Computed values

Crystal & Symmetry & System & experiment & Functional & Remark & Atomic volume [A^3/atom] \\
\hline
TiCrAlC & P3̄m1 & -1% isotropic strain within the (0001) plane & - & PET-MAD-S 1.6 (machine-learned potential) & - & 12.2 \\
omega-phase Ti & - & - & Ti (P63/mmc): volume = 17.64 Å³/atom (diffraction) & GGA-PBEsol & - & 16.4 \\
HfTiN & Pmn21 & -1.6% uniaxial strain along [010] & - & GGA-PBE & - & 14.0 \\
ordered SnSe₀.₂₅Te₀.₇₅ & P4/mmm & - & - & GGA-PBE & - & 32.0 \\
CuZn₂O₃ & P3m1 & - & - & MACE-MPA-0 (machine-learned potential) & - & 12.2 \\
CaZnPF & P6̄m2 & under 6 GPa pressure & - & DFT-LDA & - & 20.3 \\
Fe₂CoMn & R3m & - & - & GGA-PBE & doubtful & 10.9 \\
Sr2HfRuO6 & I4/m & - & - & SevenNet-0 (machine-learned potential) & - & 13.2 \\
TiW3 & P2/m & +0.75% uniaxial strain along [001] & - & EAM (force field) & - & 16.4 \\
Mn₂CoNiGe₂ & P6̄m2 & -1.5% isotropic strain within the (0001) plane & - & GGA-PBEsol & - & 11.7 \\
ZrTi2O6 & C2 & - & - & GGA-PBEsol & - & 21.0 \\
CoNiSn2 & Pnnm & - & - & GGA-PBEsol & - & 16.6 \\
Fe₂CoCu & Cmcm & - & - & EAM (force field) & - & 11.7 \\
Ga₂AlN₂As & P3m1 & - & - & MACE-MPA-0 (machine-learned potential) & - & 14.5 \\
alpha-Sn₂P₂O₇ & - & -1.5% isotropic strain within the (001) plane & unstrained Sn2P2O7 (P-1): volume = 15.19 Å³/atom (293 K, diffraction) & GGA-PBEsol & - & 14.8 \\
ordered Hg₀.₅Zn₀.₅Ga₂S₄ & C2 & under 1.5 GPa pressure & - & GGA-PBE & - & 21.6 \\
ordered LiTa₀.₅Nb₀.₅O₃ & P4/m & - & - & SevenNet-l3i5 (machine-learned potential) & - & 11.8 \\
Ta₃Ga₂ & P4/mbm & -1% isotropic strain within the (110) plane & - & PET-OMat-S (machine-learned potential) & - & 16.5 \\
ordered Cd₂MnSe₁.₅Te₁.₅ & Pm & -2.4% isotropic strain within the (001) plane & - & GGA-PBE & - & 30.6 \\
ordered InP₀.₅As₀.₅ & P4̄m2 & under 2 GPa pressure & - & SevenNet-l3i5 (machine-learned potential) & - & 27.1 \\
half-Heusler ScPdSb & F4̄3m & - & - & r2SCAN+rVV10 & - & 21.1 \\
ordered Sn₀.₅Ge₀.₂₅Si₀.₂₅O₂ & P3m1 & - & - & MACE-MPA-0 (machine-learned potential) & - & 23.8 \\
Hf₂ZrSiO₈ & I4̄m2 & - & - & GGA-PBEsol & - & 12.0 \\
ordered GaSe₀.₆₂₅S₀.₃₇₅ & Cm & - & - & PBE+D3(BJ) & - & 23.7 \\